Simulation summary

We ran PBE on ordered Ba0.5Sr0.5RuO3 (space group Pmma, no. 51) (Pmma-type order, 67% pairs of dissimilar atoms) (remark: doubtful: it includes the strain energy of another functional's geometry) and found that its energy relative to the ordered Imm2 structure is 21.44 meV/atom.
We ran revPBE on FeMgPbH6 (space group F-43m, no. 216) (pressure: 8 GPa) and found that its reciprocal of the direction-averaged inverse hole effective mass is 2.539 mₑ.
We ran PBE on TiC2 (space group P6/mmm, no. 191) (fixed TiB2 cell) and found that its electronic density of states near the Fermi level (within about 0.2 eV) is 0.423 states/eV per atom, its avg. Fermi velocity vF is 6.358 10⁵ m/s, its (ρλ)_avg over directions is 5.931 10⁻¹⁶ Ω m², its resistivity–mean free path product in the basal plane is 5.725 10⁻¹⁶ Ω m² and its ρλ product along [001] is 6.390 10⁻¹⁶ Ω m².
When Ga5InN6 (space group Cm, no. 8) is calculated with r²SCAN, the shortest N–neighbor distance in the first coordination shell is 1.909 angstrom and the d_max from N to its first coordination shell is 2.150 angstrom.
When ZnMg2O3 (space group Immm, no. 71) ((010) biaxial strain, ε = -0.8%) is calculated with PBE0@PBE, the theoretical band gap is 5.58 eV.
We ran BLYP on MoTaN2 (space group P-6m2, no. 187) and found that its atomic volume is 11.0 A^3/atom.
We ran HSE06 on PtNa2H4 (space group I4/mmm, no. 139) and found that its theoretical band gap is 3.25 eV.
When 2H-SnS2 (space group P-3m1, no. 164) (under biaxial strain of +1.6% in the (0001) plane, other dimensions fixed) is calculated with MACE-MPA-0+D3(BJ) (machine-learned potential), the strain energy is 6.409 meV/atom and the mean in-plane stress σ∥ (positive = tensile) is 2.758 GPa.
We ran MACE-MPA-0 (machine-learned potential) on ordered Zn3Mo0.5W0.5N4 (space group Pm, no. 6) ((010) biaxial strain, ε = +1.5%) and found that its strain energy is 3.932 meV/atom and its mean in-plane stress σ∥ (positive = tensile) is 3.303 GPa.
We ran PET-OMAD-S+D3(BJ) (machine-learned potential) on ZnGeN2 (space group R3m) (at 3 GPa) and found that its atomic volume is 11.1 A^3/atom. In the lab, ZnGeN2 (Pna21) at ambient pressure shows a volume of 11.40 Å³/atom (diffraction).
We ran PBE on delta-TaN and found that its ρ is 15.04 g/cm^3, its mean nearest-neighbor separation is 2.208 angstrom, its a-axis lattice constant is 4.415 angstrom and its average distance from the Ta site to its 6 nearest neighbors is 2.208 angstrom. Experimentally, it has a density of 15.6 g/cm³ (δ, fcc) and a = 4.344 Å (NaCl type).
When ordered Sc0.125Ga0.5Al0.375N (space group Pm, no. 6) (uniaxial strain ∥ [100]: -2%) is calculated with r²SCAN, the d_max from Sc to its first coordination shell is 2.116 angstrom and the mean transverse normal strain is 0.535 %.
We ran LDA on ordered W0.5Mo0.5O3 (space group P4cc, no. 103) ((001) biaxial strain, ε = -0.75%) (remark: doubtful) and found that its CBM effective mass is 0.23 mₑ.
When RuSi2 (space group Fm-3m, no. 225) is calculated with r²SCAN, the atomic volume is 14.9 A^3/atom.
We ran PBE+D3(BJ) on Ca2NF (space group P-3m1, no. 164) (remark: without LO-TO splitting) and found that its highest-frequency Γ mode without LO–TO splitting is 523 cm-1.
We ran r²SCAN on IrCu (space group P4/mmm, no. 123) and found that its electronic density of states near the Fermi level (within about 0.2 eV) is 1.464 states/eV per atom and its avg. Fermi velocity vF is 3.508 10⁵ m/s.